Computed values

Task: estimate the PBE result for NbWO₄ (P2₁/c).
Answer: volume 12 Å³/atom

Q: What does r2SCAN give for GaSc₃Cu₂O₈ (R3̄m) (+1.5% biaxial strain parallel to (112̄0)) (remark: doubtful: the cells may differ in a second way, such as a distortion that only some of them made, so their differences needn't come from the stated change)?
A: The density of states within about 0.4 eV of the Fermi level is 0.237 states/eV per atom, the spin polarisation near the Fermi level is -91.99 %, the largest spin moment on one atom is 0.691 μB, the energy relative to the unstrained cell is 9.346 meV/atom and the mean in-plane stress, positive in tension is 0.124 GPa.

Task: estimate the SevenNet-l3i5+D3(BJ) (machine-learned potential) result for Al₃NP₂ (P3m1) (remark: without LO-TO splitting).
Answer: highest zone-center phonon frequency 622 cm-1

Q: What does PET-OMat-S (machine-learned potential) give for W₂CdMgO₈ (P2)?
A: The lowest optical phonon at the zone centre (negative if imaginary) is 93.44 cm⁻¹.

Q: What does PBE give for a two-dimensional crystal of copper(II) selenide (CuSe)?
A: The mean distance to the nearest neighbour is 2.448 Å, the height between the outermost atoms is 3.196 Å, the lattice constant a is 3.708 Å and the mean distance from the Cu site to its 8 nearest neighbours is 2.535 Å.

Q: What does revPBE give for copper indium oxide (CuInO₂) (P4mm) (at 4 gigapascals)?
A: The calculated band gap is 0.0 eV.

Task: estimate the PBE result for TiNbN2 (P-6m2) (remark: doubtful: it includes the strain energy of another functional's geometry).
Answer: formation energy -1.4 eV/atom

Task: estimate the PET-OMat-S (machine-learned potential) result for LaAs₂FeO₆ (R3m).
Answer: volume 17 Å³/atom

Task: estimate the PBE+D3(BJ) result for GaInSe₂ (P6̄m2).
Answer: hole mass (harmonic mean over directions) 0.163 m_e

Task: estimate the PBE+D3(BJ) result for VSSe (P3m1) (-2% biaxial strain parallel to (0001)).
Answer: strain normal to the (0001) plane 1.250 %

Q: What does EAM (force field) give for FeCu (R3̄m)?
A: The bulk modulus is 134 GPa.

Q: What does PBE give for SnNbSe₄ (P3̄m1) (remark: doubtful: it includes the strain energy of another functional's geometry)?
A: The formation energy is -0.5 eV/atom.

Q: What does PBE give for Pt2Cu3 (R-3m) (+2% biaxial strain in the (11-20) plane, other dimensions held)?
A: The mean distance to the nearest neighbour is 2.629 Å, the shortest distance from Cu to its first shell of neighbours is 2.587 Å and the longest distance from Cu to its first shell of neighbours is 2.745 Å.

Q: What does LDA give for a sheet of InS?
A: The calculated band gap is 1.5 eV.

Task: estimate the LDA result for SnSi₇ (Amm2) (remark: doubtful: the gap is so narrow that the bands may be crossed or inverted).
Answer: calculated band gap 0.1 eV

Task: estimate the AM05 result for VHfO₄ (Cmmm) (-1.5% biaxial strain parallel to (001)).
Answer: density of states within about 0.2 eV of the Fermi level 0.558 states/eV per atom, spin polarisation near the Fermi level 99.99 % and largest spin moment on one atom 0.987 μB

Task: estimate the PBEsol result for SnSi₃ (R3m) (uniaxially strained by +1.5% along [112̄0]).
Answer: lattice constant a 4.035 Å, lattice constant c 19.81 Å, density 3.584 g/cm³, mean distance to the nearest neighbour 2.412 Å, shortest distance from Si to its first shell of neighbours 2.343 Å and longest distance from Si to its first shell of neighbours 2.595 Å

Task: estimate the PBE result for Ho2Y2Ni9Ge5 (R-3m).
Answer: formation energy -0.6 eV/atom

Task: estimate the PBE result for MnTe (P63/mmc) (+4.5% shear strain between [11-20] and [0001]).
Answer: mean Fermi velocity 3.379 10⁵ m/s and largest spin moment on one atom 4.216 μB
Experimentally, unstrained MnTe (NiAs type, P63/mmc) has an ordered moment of 5 μB (for Mn).

Task: estimate the PBEsol result for Cd4SSeTe2 (Pm) (-1.5% biaxial strain in the (001) plane).
Answer: lowest optical phonon at the zone centre (negative if imaginary) 20.42 cm⁻¹

Q: What does PET-MAD-S 1.6 (machine-learned potential) give for Sn2Pb3CGe4 (R3m)?
A: The formation energy is 0.4 eV/atom.

Q: What does PBEsol give for Cd4HgS5 (Cm)?
A: The hole mass (harmonic mean over directions) is 0.210 m_e.

Task: estimate the PBE+D3(BJ) result for 4H-cadmium bromide.
Answer: lowest optical phonon at the zone centre (negative if imaginary) 20.31 cm⁻¹, mean electronic relative permittivity 4.198, long-wavelength refractive index (mean over directions) 2.049 and birefringence (extraordinary less ordinary index) -0.173
As measured, CdBr2 (R-3m) has a refractive index of 2.027 (at 589 nm, middle principal value).

Task: estimate the WC result for ScInN₂ (P4/mmm).
Answer: lowest optical phonon at the zone centre (negative if imaginary) 150.1 cm⁻¹

Task: estimate the rigid-ion Morse (force field) result for Zn₃Mg₂O₅ (Cm) (uniaxially strained by +1% along [100]).
Answer: energy relative to the unstrained cell 0.519 meV/atom and uniaxial stress, positive in tension 1.415 GPa

Task: estimate the PBEsol result for RbVF3 (Pm-3m).
Answer: lattice constant a 4.135 Å, density 4.541 g/cm³ and mean distance to the nearest neighbour 2.239 Å
In the lab, it shows a = 4.182 Å (cubic perovskite).

Task: estimate the PBEsol result for Sn₅GeSi₁₀ (P2) (-1% biaxial strain parallel to (100)).
Answer: volume 24 Å³/atom

Q: What does PBE0@PBE give for SnSiO₄ (P2₁)?
A: The calculated smallest direct gap is 5.139 eV.

Task: estimate the r2SCAN result for rock-salt scandium bismuthide.
Answer: density of states within about 0.2 eV of the Fermi level 0.153 states/eV per atom, mean Fermi velocity 6.267 10⁵ m/s, shear modulus (Hill average) 36.44 GPa, Young's modulus (Hill average) 91.81 GPa, elastic constant C11 143.1 GPa and elastic constant C12 23.96 GPa

Task: estimate the PET-OMAD-S (machine-learned potential) result for orthorhombic dinickel silicide (uniaxially strained by +0.5% along [001]).
Answer: volume 11 Å³/atom
Experiment gives unstrained Ni2Si (Pnma) a volume of 10.87 Å³/atom (diffraction).

Q: What does rSCAN give for a two-dimensional crystal of PtHfS₄?
A: The calculated smallest direct gap is 1.381 eV.

Task: estimate the r2SCAN result for B₂NSb (P3m1) (-1% biaxial strain parallel to (0001)).
Answer: volume 12 Å³/atom